{"formula": "Ba3Lu2Y2O9", "sg": "R3", "xc": "HSE06", "computed electronic band gap [eV]": 5.13}
{"formula": "Cs4RbSiBiAs2", "sg": "P21/m, monoclinic", "xc": "r2SCAN", "computed electronic band gap [eV]": 0.59}
{"formula": "trifluoroamine oxide", "sg": "P63mc, hexagonal", "xc": "r²SCAN+rVV10", "computed electronic band gap [eV]": 5.93}
{"formula": "ScAl2N3", "sg": "Pmn21, orthorhombic", "xc": "an optimally tuned hybrid", "computed electronic band gap [eV]": 4.25}
{"formula": "MgZnGeO4", "sg": "Imma, orthorhombic", "xc": "HSE06", "computed electronic band gap [eV]": 4.21}
{"formula": "BiScS3", "sg": "P21/m", "xc": "HSE06", "computed electronic band gap [eV]": 1.88}
{"formula": "Zr5O2S8", "sg": "C2/m, monoclinic", "xc": "r²SCAN+rVV10", "computed electronic band gap [eV]": 1.41}
{"formula": "Ba3Nb5O14N", "sg": "Pc, monoclinic", "xc": "r²SCANh", "computed electronic band gap [eV]": 3.32}
{"formula": "SbOCl2", "sg": "Fddd", "xc": "DD-r²SCANH with spin-orbit coupling", "computed electronic band gap [eV]": 2.58}
{"formula": "Ba2ScSbO6", "sg": "Fm-3m, cubic", "xc": "G0W0 with spin-orbit coupling", "computed electronic band gap [eV]": 6.07, "lab value": "band gap = 4.2 eV (powder, diffuse reflectance)"}
{"formula": "double perovskite bismuth iron chromium oxide", "xc": "HSE06", "computed electronic band gap [eV]": 2.78, "lab value": "Bi2FeCrO6 (phase not stated): band gap = 1.5 eV (solar cell absorber, gap depends on Fe/Cr ordering)"}
{"formula": "MgSi4C4", "sg": "P63/mmc, hexagonal", "xc": "HSE06", "computed electronic band gap [eV]": 1.80}